Computed values

Experiment gives unstrained PbSnO3 (Fd-3m) a band gap of 2.8 eV (powder, UV-vis diffuse reflectance). GW (G0W0@PBE) predicts that tetragonal PbSnO3 (#99) (at the lattice parameters of PbTiO3) has a theoretical band gap E_g of 3.4 eV. PBEsol gives monoclinic Pt3NiGe2Si2 (#6) an E_f of -0.6 eV per atom. Experimentally, LaRh3 (PuNi3 type, high-temperature form, R-3m) at ambient pressure has a = 5.326, c = 26.46 Å (X-ray diffraction). PBEsol gives rhombohedral LaRh3 (#166) (at a pressure of 12 GPa) a lattice constant a of 5.166 Å, a unit cell dimension c of 25.77 Å, a volumetric mass density of 11.23 g/cm^3, a nearest-neighbor distance averaged over all atoms of 2.681 Å, a shortest La–neighbor distance in the first coordination shell of 2.983 Å and a maximum distance from La to its first-shell neighbors of 3.602 Å. rSCAN gives FeSb (Cmcm) (+1% biaxial strain in the (001) plane, other dimensions held) a DOS near E_F (about ±0.4 eV) of 0.687 states/eV per atom and a largest on-site spin moment of 2.206 Bohr magnetons. HSE06 predicts that Cd2PH (P-6m2) (at 6 GPa) has a theoretical band gap E_g of 0.5 eV. LDA predicts that a sheet of MgSnS2 (+4% uniaxial strain along a shortest lattice vector) (remark: doubtful) has a VBM depth below vacuum of 6.2 eV. r²SCAN gives Mg3Zn3Al4N8 (C2) (+3% uniaxial strain along [010]) a maximum distance from Mg to its first-shell neighbors of 2.304 Å and an average transverse strain of -1.252 %. optB88-vdW gives monoclinic ordered Sn0.25Ge0.75O2 (#3) (+2% [001] uniaxial strain) an effective mass of electrons of 0.16 m_e. PBE predicts that trigonal TiNb3Al2C2 (#164) (+2% biaxial strain parallel to (0001)) has a volume per atom of 15 Å³ per atom. HSE06@PBE predicts that trigonal Na2LiF3 (#164) (+2% biaxial (0001) strain at constant perpendicular cell length) has a theoretical minimum direct band gap of 8.520 eV. PBE gives rhombohedral Si2C3 (#160) a theoretical band gap E_g of 0.0 eV. PBEsol predicts that monoclinic RuCo3NiSi10 (#8) (+1% [010] uniaxial strain) has a volume per atom of 13 Å³ per atom.